RbBe2BO3F2 in R32 was studied in r²SCAN, where its mass density equals 2.958 g/cc, its mean NN distance equals 1.602 Å, its unit cell dimension a equals 4.442 Å, its c-axis lattice parameter equals 19.74 Å and its average nearest-neighbor distance at the 6-coordinate Rb site equals 2.832 Å. Experimentally, it has a = 4.439, c = 19.82 Å (293 K, diffraction).